Simulation summary

compound	symmetry	case	theory	result	experimental value
monoclinic cadmium dichloride(201) surface	C2/m, monoclinic	against: Si	HSE06, with the vacuum from r²SCAN+rVV10	ionisation potential at the HSE06 level 9.35 eV; EA (HSE06) 4.94 eV	-
orthorhombic germanium(II) sulfide(010) surface	Pca2$_{1}$, orthorhombic	-	HSE06, with the vacuum from r²SCAN+rVV10	ionisation potential at the HSE06 level 4.94 eV; hybrid-functional (HSE06) electron affinity at the most stable facet 3.66 eV	GeS (Pnma): electron affinity = 4.11 eV (photoemission ionisation energy minus band gap); GeS (orthorhombic (GeS-type, Pnma)): ionisation energy = 5.7 eV (photoemission)
rhombohedral thorium nitride iodide(0001) surface	R$\bar{3}$m, rhombohedral	-	HSE06, with the vacuum from r²SCAN+rVV10	ionisation potential at the HSE06 level 6.53 eV; EA (HSE06) 3.76 eV	-
orthorhombic CuZn$_{2}$TeI$_{3}$(111) surface	Pmm2, orthorhombic	-	HSE06, with the vacuum from r²SCAN+rVV10	ionisation potential at the HSE06 level 5.62 eV; EA (HSE06) 3.75 eV	-
monoclinic disodium hexachloropalladate(101) surface	P2$_{1}$/c, monoclinic	-	HSE06, with the vacuum from r²SCAN+rVV10	ionisation potential at the HSE06 level 8.18 eV; hybrid-functional (HSE06) electron affinity at the most stable facet 5.36 eV	-
tetragonal lead(II) chromate(001) surface	I4$_{1}$/a, tetragonal	-	HSE06, with the vacuum from r²SCAN+rVV10	ionisation potential at the HSE06 level 7.62 eV; EA (HSE06) 5.06 eV	-
monoclinic Tl$_{3}$SbO$_{3}$(010) surface	P2$_{1}$/c, monoclinic	-	HSE06, with the vacuum from r²SCAN+rVV10	ionisation potential at the HSE06 level 5.10 eV; hybrid-functional (HSE06) electron affinity at the most stable facet 2.70 eV	-
tetragonal Cu$_{2}$CdI$_{4}$(101) surface	I$\bar{4}$2m, tetragonal	-	HSE06, with the vacuum from r²SCAN+rVV10	ionisation potential at the HSE06 level 6.06 eV; hybrid-functional (HSE06) electron affinity at the most stable facet 3.37 eV	-
monoclinic YGeCl$_{5}$(001) surface	P2$_{1}$/m, monoclinic	-	HSE06, with the vacuum from r²SCAN+rVV10	ionisation potential at the HSE06 level 6.90 eV; EA (HSE06) 1.93 eV	-
orthorhombic niobium dioxide bromide(010) surface	Ama2, orthorhombic	-	HSE06, with the vacuum from r²SCAN	ionisation potential at the HSE06 level 7.94 eV; EA (HSE06) 5.18 eV	-
hexagonal AlB$_{2}$N$_{3}$(0001) surface	P$\bar{6}$2m, hexagonal	-	HSE06, with the vacuum from r²SCAN+rVV10	ionisation potential at the HSE06 level 5.76 eV; hybrid-functional (HSE06) electron affinity at the most stable facet 1.76 eV	-
LiSbTeO6	R3	(10-10) surface	HSE06, with the vacuum from r²SCAN+rVV10	ionisation potential at the HSE06 level 8.81 eV; hybrid-functional (HSE06) electron affinity at the most stable facet 5.89 eV	-
ZnMoO4	P2/c	(010) surface	HSE06, with the vacuum from r²SCAN+rVV10	ionisation potential at the HSE06 level 8.01 eV; hybrid-functional (HSE06) electron affinity at the most stable facet 4.46 eV	-
Na2ZrBr6	R-3	(0001) surface, against: CdTe	HSE06, with the vacuum from r²SCAN+rVV10	ionisation potential at the HSE06 level 7.89 eV; EA (HSE06) 4.05 eV	-
skippenite (Bi2TeSe2)	R-3m	(0001) surface	HSE06, with the vacuum from r²SCAN+rVV10	ionisation potential at the HSE06 level 5.61 eV; hybrid-functional (HSE06) electron affinity at the most stable facet 4.58 eV	-
BeInF5	P-1	(01-1) surface, against: InP	HSE06, with the vacuum from r²SCAN+rVV10	ionisation potential at the HSE06 level 12.24 eV; EA (HSE06) 4.52 eV	-
sulvanite-type copper tantalum telluride(110) surface	-	-	HSE06, with the vacuum from r²SCAN+rVV10	ionisation potential at the HSE06 level 4.79 eV; hybrid-functional (HSE06) electron affinity at the most stable facet 3.14 eV	-
cubic RbNa$_{2}$Bi(111) surface	Fm$\bar{3}$m, cubic	-	HSE06, with the vacuum from r²SCAN+rVV10	ionisation potential at the HSE06 level 1.96 eV; EA (HSE06) 1.46 eV	-
tetragonal BeAl$_{2}$Te$_{4}$(103) surface	I$\bar{4}$2m, tetragonal	-	HSE06, with the vacuum from r²SCAN+rVV10	ionisation potential at the HSE06 level 6.02 eV; hybrid-functional (HSE06) electron affinity at the most stable facet 4.16 eV	-
triclinic BiCuW$_{2}$O$_{8}$(001) surface	P$\bar{1}$, triclinic	-	HSE06, with the vacuum from r²SCAN+rVV10	ionisation potential at the HSE06 level 5.20 eV; hybrid-functional (HSE06) electron affinity at the most stable facet 2.92 eV	-
triclinic YBi$_{4}$O$_{4}$Cl$_{7}$(001) surface	P$\bar{1}$, triclinic	-	HSE06, with the vacuum from r²SCAN+rVV10	ionisation potential at the HSE06 level 8.23 eV; hybrid-functional (HSE06) electron affinity at the most stable facet 4.23 eV	-